Simulation summary

Crystal  Space group  System  Functional  Calculated lowest direct band-gap energy E_dir [eV]  experimental value
cubic diamond (C)  -  [001]–[110] shear strain: +3.38%  evGW0@r2SCAN  7.051  unstrained C (Fd-3m): smallest direct gap = 7.3 eV (ultraviolet reflectance with Kramers-Kronig analysis)
Au3As  Pm-3m  -  M11  5.681  -